First-principles data

Q: What does CAM-B3LYP give for TiSnO4 in I-4m2?
A: The computed VBM–CBM gap is 7.01 eV.

Q: What does HSE06 give for MnNi2AuN in P4/mmm?
A: The computed VBM–CBM gap is 0.00 eV.

Task: estimate the BEEF-vdW result for Li2O in P4_2/mnm.
Answer: computed VBM–CBM gap 3.67 eV
Measurements on Li2O (Fm-3m) find a band gap of 8.0 eV.

Task: estimate the M06-SX result for InAlPAs in Pmm2.
Answer: computed VBM–CBM gap 1.83 eV

Q: What does GW (G0W0@r²SCAN) give for CsAg2Cl2I in P2_1/m?
A: The computed VBM–CBM gap is 4.09 eV.

Q: What does HSE06 give for Cd2ZnTe3 in P3m1?
A: The computed VBM–CBM gap is 1.57 eV.

Task: estimate the HSE12 result for ZrRh2Li in P4/mmm.
Answer: computed VBM–CBM gap 0.00 eV

Task: estimate the rMGGAC result for Mg4TeSe3 in Pm-3m.
Answer: computed VBM–CBM gap 2.27 eV

Q: What does HSE06 give for GaAl4As4Sb in Imm2 (with the lattice vectors of InAl4As4Sb)?
A: The computed VBM–CBM gap is 1.66 eV.

Q: What does HSE06 give for InGa2Al3As6 in P3m1 ((0001) plane strained biaxially by +4.5%, remaining dimensions unchanged)?
A: The computed VBM–CBM gap is 0.92 eV.

Q: What does MS0 give for gamma-TeO2 (uniaxially strained by -1.2% along [100])?
A: The computed VBM–CBM gap is 3.21 eV.
Experimentally, unstrained TeO2 (α, P41212) has an optical gap of 3.75 eV.

Q: What does r2SCAN give for TaZn2Si in P4/mmm?
A: The computed VBM–CBM gap is 0.00 eV.

Task: estimate the CAM-B3LYP+SOC result for TiGeN2O in Cc.
Answer: computed VBM–CBM gap 7.05 eV

Task: estimate the HSE06 result for Mg3BN3 in P4/mmm.
Answer: computed VBM–CBM gap 1.31 eV

Task: estimate the PBE0 result for NaAlO2 in P63/mmc.
Answer: computed VBM–CBM gap 3.92 eV

Task: estimate the HSEsol result for BaMgZn in P4/nmm.
Answer: computed VBM–CBM gap 0.00 eV